Simulation summary

Mg₄Pd₃In (space group P4/mmm) by rSCAN (remark: doubtful: it includes the strain energy of another functional's geometry) => formation energy from the elements -0.58 eV per atom
LaIrSi₂ (space group Cmcm) by optB86b-vdW => density of states N(E) averaged over approximately EF ± 0.2 eV 0.543 states/eV per atom
Ta₂W₃Ti₂ (space group R3̄m) by PET-OMat-S (machine-learned potential) (remark: without LO-TO splitting) => ω_max(Γ) 227 cm-1
Ga₄AlInN₆ (space group Cmmm), uniaxial strain ∥ [001]: -1.6% by HISS => average volume per atom 9.5 Å^3/atom
ordered In₀.₅Ga₀.₅N (space group P3̄m1) by OFR2 => orientationally averaged effective hole mass (harmonic average) 0.620 mₑ
AgCuS₂ (space group P2₁/c) by r²SCAN => density of states N(E) averaged over approximately EF ± 0.2 eV 0.365 states/eV per atom
platinum disulfide (PtS₂) (space group P6₃mc), lattice parameters set to PbS₂ values by LDA (remark: doubtful: it relaxed to a cell whose proportions differ from the given one's by over 8%) => calculated band-gap energy 0.49 eV [measured: unstrained PtS2 (P-3m1): band gap 0.7 eV (powder, quoted from Hulliger)]
scandium arsenide (ScAs) (space group P6₃/mmc), lattice parameters set to ScSb values by r²SCAN => mean nearest-neighbour distance 2.966 Å, average of the 6 shortest interatomic distances from the As site 2.966 Å
CaMnF6 (space group P312) by PBEsol+U (remark: doubtful) => orientationally averaged effective hole mass (harmonic average) 3.443 mₑ
Ni₂FeCo (space group I4̄m2) by HSE03 => density of states N(E) averaged over approximately EF ± 0.2 eV 0.351 states/eV per atom, degree of spin polarisation around EF -39.70 %, maximum local spin moment 3.273 μB
MgRh₅P (space group P4/mmm) by SevenNet-l3i5 (machine-learned potential) => lowest ω_opt(Γ) (< 0 if imaginary) 81.88 cm-1
Ga₄Ge₄Te₃S (space group Pm) by rev-vdW-DF2 (remark: doubtful: the gap is so narrow that the bands may be inverted) => orientationally averaged effective hole mass (harmonic average) 0.244 mₑ
YNiAl₃ (space group Pnma), uniaxial strain ∥ [010]: +1.5% by PBEsol => average volume per atom 17.3 Å^3/atom
CCl3F3Ge (space group C2/m), +3% uniaxial strain along [100] by rVV10 => strain energy per atom 0.891 meV per atom, uniaxial stress (+ tensile, − compressive) 0.435 GPa
ordered GaI₀.₅Br₀.₅ (space group C2/m) by vdW-DF-C09 (remark: doubtful) => effective mass of electrons 0.13 mₑ
In2Cu3 (space group R-3m) by mBEEF (remark: doubtful: it includes the strain energy of another functional's geometry) => formation energy from the elements 0.23 eV per atom
HfAuCuIn (space group F4̄3m), lattice parameters set to HfPdCuIn values by WC => calculated band-gap energy 0.00 eV
Mg2SnZnO4 (space group P2/m), at 4 GPa by SCAN => calculated direct band gap 1.462 eV
LaAg₂O₄ (space group I4₁/a), biaxial ε∥ = +1.5%, (001) plane by PBEsol => average volume per atom 13.7 Å^3/atom
Mg₄Ti₄FeRu₃Ni₄ (space group P4̄3m) by r²SCAN => density ρ 6.714 g/cm3, mean nearest-neighbour distance 2.593 Å, lattice parameter along the a axis 6.021 Å, average of the 14 shortest interatomic distances from the Ti site 2.780 Å
Co₃Rh₅ (space group P4/mmm) by PET-OMat-S (machine-learned potential) => shear modulus (VRH average) 119.4 GPa, VRH-averaged elastic modulus E 269.4 GPa, C11 295.2 GPa, C12 -18.78 GPa, C13 76.24 GPa, C33 229.3 GPa
sulfur dioxide (SO₂) (space group P4₂/mbc) by Hartree-Fock => optical transition energy (median) 20.24 eV
LaY₃Zn₃Ga (space group R3m), ordered, space group R3m, 50% unlike pairs by SevenNet-0 (machine-learned potential) => average volume per atom 23.9 Å^3/atom
lead-tin yellow type I (Pb₂SnO₄) (space group I4/mmm), P = 3 GPa by mBJ => E_onset (α = 10 μm⁻¹) 3.429 eV, spectral reflectance at 589 nm 16.63 %, optical constant n at 589 nm 2.377, k at 589 nm 0.000, optical constant n at 193 nm 2.308, k at 193 nm 1.446 [measured: Pb2SnO4 (lead-tin yellow type I, P42/mbc) at ambient pressure: refractive index 2.29 (at 589 nm)]